Formula	Space group	System	measured	Functional	Remark	Result
ZrSiC$_{2}$	P6$_{3}$mc	-	-	GGA-PBE	-	formation energy per atom -0.03 eV/atom
zirconium tin sulfide (ZrSnS$_{4}$)	P-3m1	Zr$_{\mathrm{i}}$ (q = 0) center, 24-atom supercell, referenced to the pure elements	-	LDA	-	defect formation energy -2.66 eV
chalcopyrite GaAlP$_{2}$	-	Ga$_{\mathrm{Al}}$ (q = 0) center, calculated in a cell of 32 atoms	-	GGA-PBEsol	-	mean outward relaxation of the nearest neighbours around the defect -0.004 angstrom; largest atomic shift in the host crystal 0.005 angstrom
gallium aluminum nitride (GaAlN$_{2}$)	Pmc2$_{1}$	Fe$_{\mathrm{Ga}}$ center, 1 in every 8 substituted	-	RPBE	-	total magnetic moment per cell 5 μB; maximum local spin moment 3.897 μB
Pb4HfNbTi2O12	Amm2	-	-	SevenNet-0 (machine-learned potential)	-	formation energy per atom -2.32 eV/atom
nickel gallium silicide (Ni$_{6}$GaSi)	P4/mmm	Pt$_{\mathrm{Ni}}$ center (next to 8 Ni and 4 Si), x_Pt = 4.17%	-	GGA-PBEsol	-	total magnetic moment per cell 2.703 μB; maximum local spin moment 0.129 μB
intermetallic RuNiAl$_{2}$	P4/mmm	-	-	WC	doubtful: it includes the strain energy of another functional's geometry	formation energy per atom -0.68 eV/atom
Ba2CoCuO6	P-3m1	-	-	GGA-PBEsol	-	volume 13.2 Å^3/atom
cadmium hafnium zirconium oxide (Cd$_{2}$HfZrO$_{6}$)	R3	-	-	MACE-MPA-0 (machine-learned potential)	-	bulk modulus B$_{0}$ 164 GPa
Hf$_{4}$TaS$_{6}$Te$_{4}$	P-3m1	S$_{\mathrm{i}}$ (q = 0) center, calculated in a cell of 45 atoms	-	r2SCAN+D3(BJ)	-	D(E) averaged from about 0.4 eV below to about 0.4 eV above E$_{F}$ 0.388 states/eV per atom
Mg2SO	I-42d	-	-	LDA	-	formation energy per atom -2.09 eV/atom
bcc Na	-	-	-	GGA-PBEsol	doubtful	D(E) averaged from about 0.4 eV below to about 0.4 eV above E$_{F}$ 0.507 states/eV per atom
potassium magnesium antimonide (KMgSb)	P4/nmm	(100) facet, 14.5 Å thick film	-	GGA-PBE	-	surface energy γ 0.41 J m-2
cesium tin lead iodide (Cs$_{4}$Sn$_{3}$PbI$_{12}$)	Im-3m	-	-	PET-MAD-S 1.6 (machine-learned potential)	-	formation energy per atom -1.23 eV/atom
Cd$_{2}$SSe	Pm	P$_{\mathrm{Se}}$ center (site 2 of 4), 1 in every 8 substituted	-	r²SCAN	doubtful: it includes the strain energy of another functional's geometry	energy of substitution 2.38 eV
hafnium zirconium nitride (Hf$_{3}$ZrN$_{4}$)	P4/mmm	Ta$_{\mathrm{Zr}}$ center, 1 in every 4 substituted	-	GGA-PBE	-	energy of substitution 1.71 eV
Sn$_{3}$S$_{5}$Se	Cm	two-dimensional crystal, 1 monolayer	-	PBE+D3(BJ)	-	formation energy per atom -0.42 eV/atom
SnSiGe2	P3m1	Sb substituting for Ge (next to 1 Ge and 3 Sn), 1 in 18	-	GGA-PBE	-	D(E) averaged from about 0.4 eV below to about 0.4 eV above E$_{F}$ 0.171 states/eV per atom
Al$_{4}$P$_{3}$As	Amm2	-	-	GGA-PBEsol	-	volume 21.1 Å^3/atom
TaSTe	P-6m2	-	-	PBE+D3(BJ)	doubtful	D(E) averaged from about 0.4 eV below to about 0.4 eV above E$_{F}$ 0.805 states/eV per atom
tungsten molybdenum silicide (WMoSi$_{4}$)	Cmmm	(010) facet, 7.8 Å thick film	-	PET-OMAD-S (machine-learned potential)	-	surface energy γ 2.46 J m-2
α-GeSe	Pnma	sheet, 3 layers	-	rev-vdW-DF2	-	mean nearest-neighbor separation 2.566 angstrom; distance between the outermost atomic planes 13.68 angstrom; mean interlayer spacing ⟨d⟩ 5.543 angstrom
magnesium zinc rhodium oxide (MgZnRh$_{4}$O$_{8}$)	F-43m	V$_{\mathrm{O}}$ (q = 0) center (next to 3 Rh and 1 Zn), 28-atom supercell, referenced to the pure elements	-	LAK	doubtful: it includes the strain energy of another functional's geometry	defect formation energy 3.36 eV
Ga$_{6}$P$_{3}$Sb$_{2}$As	C2	-	-	GGA-PBE	-	bulk modulus B$_{0}$ 61 GPa
wurtzite GaAs	P6$_{3}$mc	(10-10) facet, 10.4 Å thick film	GaAs (F-43m): electron affinity 4.07 eV (p-type)	optB88-vdW	-	electron affinity χ 4.13 eV
GdCo3Ni2	Cmmm	-	-	GGA-PBEsol	not the ground state; doubtful: the cell and its end members may not have kept one structure	enthalpy of mixing ΔH$_{mix}$ from the P6/mmm end members GdNi$_{5}$ and GdCo$_{5}$ 27.63 meV atom⁻¹
Ge$_{4}$Si$_{3}$C	R3m	-	-	GGA-PBEsol	-	D(E) averaged from about 0.4 eV below to about 0.4 eV above E$_{F}$ 0.087 states/eV per atom
bismuth telluride (Bi$_{2}$Te$_{3}$)	R-3m	-	a = 4.38, c = 30.6 Å (tellurobismuthite, natural mineral, trace Se, X-ray powder diffraction), density 7.8587 g/cm³	PBE+D3(BJ)	-	lattice constant a 4.380 angstrom; lattice constant c 30.18 angstrom; density ρ 7.956 g/cc; mean nearest-neighbor separation 3.100 angstrom; mean interlayer spacing ⟨d⟩ 10.06 angstrom
2H-MoSSe	-	V$_{\mathrm{Se}}$ (q = 0) center, 24-atom simulation cell, +1.5% equibiaxial strain parallel to (0001)	MoSSe (P3m1): band gap 1.96 eV (film, 1 layer, 13 K, scanning tunnelling spectroscopy)	GFN1-xTB (tight binding)	-	calculated maximum gap around the Fermi energy 0.476 eV; calculated gap between the highest occupied and lowest unoccupied levels 0.476 eV
Ga5AlSb5P	Cm	-	-	PET-MAD-S 1.6 (machine-learned potential)	-	G$_{VRH}$ 31.23 GPa; Young's modulus E in the Hill approximation 78.17 GPa; max. Γ phonon freq. (computed cell) 370.1 cm-1; enthalpy of mixing ΔH$_{mix}$ from the Cm end members Ga$_{5}$AlSb$_{6}$ and Ga$_{5}$AlP$_{6}$ 36.23 meV atom⁻¹
PdNiGeSi	P21/m	(001) surface, 6.0 Å film	-	LDA	-	D(E) averaged from about 0.2 eV below to about 0.2 eV above E$_{F}$ 0.530 states/eV per atom
4H-SiC	P6$_{3}$mc	(10-10) facet, 10.7-Å-thick slab passivated with hydrogen	-	vdW-DF-cx	-	electron affinity χ 2.57 eV